pyrochlore Y$_{2}$V$_{2}$O$_{7}$, +2.25% (111) biaxial strain by vdW-DF2 -> net moment 0.2 μB/atom
ordered Mn$_{3}$Si$_{1.5}$Ge$_{0.5}$ [#160], at 6 GPa by SOGGA -> net moment 0.6 μB/atom
anti-Ruddlesden–Popper Ca$_{4}$As$_{2}$O [#139] by DFT-PBEsol -> bulk modulus 62 GPa
Hf$_{2}$Co$_{3}$NiSi$_{4}$ [#115] by vdW-DF-cx -> density of states within about 0.2 eV of the Fermi level 0.688 states/eV per atom, spin polarisation near the Fermi level 3.22 %, largest spin moment on one atom 0.161 μB
HfGa2-type TiAl$_{2}$ by DFT-PBEsol -> volume 16 Å³/atom; vs experimental value: TiAl2 (Cmmm): volume = 16.09 Å³/atom (diffraction)
ZrFeRhGa [F-43m] by WC (remark: doubtful: it includes the strain energy of another functional's geometry) -> energy of formation -0.6 eV/atom
ordered RbMo0.5W0.5Cl6 [R-3m] by DFT-r2SCAN -> spin polarisation near the Fermi level 87.03 %, largest spin moment on one atom 1.271 μB
Pb2Ge3C [Cm], at 4 GPa by DFT (LDA) -> density of states within about 0.2 eV of the Fermi level 0.120 states/eV per atom
PbAt$_{2}$ [#186] by rev-vdW-DF2 -> energy of formation -0.7 eV/atom
Pb$_{3}$O$_{4}$ [#55], uniaxial strain ∥ [100]: +0.5% by optB88-vdW -> hole mass (harmonic mean over directions) 0.568 m_e
monoclinic NaNiO$_{2}$ by DFT (LDA) -> density of states within about 0.2 eV of the Fermi level 0.354 states/eV per atom, mean Fermi velocity 1.447 10⁵ m/s, spin polarisation near the Fermi level 93.13 %, largest spin moment on one atom 0.687 μB; vs experimental value: ordered moment = 1 μB (monoclinic Jahn-Teller distorted layered structure, powder, for Ni, neutron diffraction)
C14H8N2Se3 [Pca21] by rVV10 -> mean electron mass 2.58 m_e
V$_{7}$Mo$_{2}$ [#12] by WC -> density of states within about 0.2 eV of the Fermi level 1.376 states/eV per atom
C$_{20}$Br$_{14}$N$_{4}$ [#2], at 3 GPa by HSE06+D3(BJ) -> mean electron mass 1.43 m_e
Co$_{5}$Pt$_{2}$PdNi$_{2}$ [#123] by DFT-PBEsol -> density of states within about 0.2 eV of the Fermi level 1.349 states/eV per atom, spin polarisation near the Fermi level -73.16 %, largest spin moment on one atom 1.775 μB
ordered Mg$_{0.4}$Zn$_{0.6}$Te [#44] by DFT-r2SCAN -> hole mass (harmonic mean over directions) 0.309 m_e
MoReS$_{4}$ [#59] by r²SCAN+D3(BJ) -> energy of formation -0.8 eV/atom
Li$_{2}$Ba$_{7}$Sn$_{2}$P$_{12}$O$_{40}$ [#2] by DFT (LDA) (remark: doubtful: it includes the strain energy of another functional's geometry) -> energy of formation -2.8 eV/atom
Ru$_{4}$IrNi [#156] by DFT-PBEsol -> calculated band gap 0.0 eV
CsK2RhO2 [I4/mmm], +3% biaxial strain in the (001) plane, other dimensions held by DFT-HSE06 -> mean distance to the nearest neighbour 2.402 Å, shortest distance from Cs to its first shell of neighbours 3.094 Å, longest distance from Cs to its first shell of neighbours 3.094 Å
In$_{2}$BiSe [#166] by DFT-PBEsol -> bulk modulus 53 GPa
AgCd2AlTe4 [I-42m] by DFT (LDA) -> volume 31 Å³/atom
Cr2P [Fm-3m] by PBEsol+DMFT -> largest lasting moment of a d shell in the paramagnet 1.915 μB, largest instantaneous moment of a d shell 2.671 μB
PdPb$_{3}$ [#59] by DFT-PBEsol -> density of states within about 0.2 eV of the Fermi level 0.439 states/eV per atom
Ag$_{5}$Cu$_{4}$ [#139] by PET-OMat-S (machine-learned potential) -> shear modulus (Hill average) 26.01 GPa, Young's modulus (Hill average) 71.94 GPa, elastic constant C11 129.0 GPa, elastic constant C12 78.98 GPa, elastic constant C13 98.26 GPa, elastic constant C33 113.0 GPa
WVSiGe$_{3}$ [#5] by MS0 -> density of states within about 0.2 eV of the Fermi level 0.512 states/eV per atom
Sc$_{2}$Rh$_{4}$CdAl [#123] by MACE-MPA-0 (machine-learned potential) -> volume 16 Å³/atom
Sc$_{3}$CP [#63] by HSE12 -> volume 17 Å³/atom
YTaGa [P4/nmm] by DFT-HSE06 -> calculated band gap 0.0 eV
C$_{10}$H$_{12}$O$_{8}$ [#2], at 4 GPa by r²SCAN50 -> calculated smallest direct gap 7.760 eV
ordered SrRhGe$_{0.5}$Si$_{0.5}$ [#99], -2% (001) biaxial strain by DFT-PBEsol (remark: doubtful) -> energy relative to the unstrained cell 7.647 meV/atom
YSc2As3 [I4/mmm] by DFT-PBEsol -> density of states within about 0.2 eV of the Fermi level 0.131 states/eV per atom, shear modulus (Hill average) 55.30 GPa, Young's modulus (Hill average) 137.1 GPa, elastic constant C11 155.7 GPa, elastic constant C12 77.27 GPa, elastic constant C13 28.88 GPa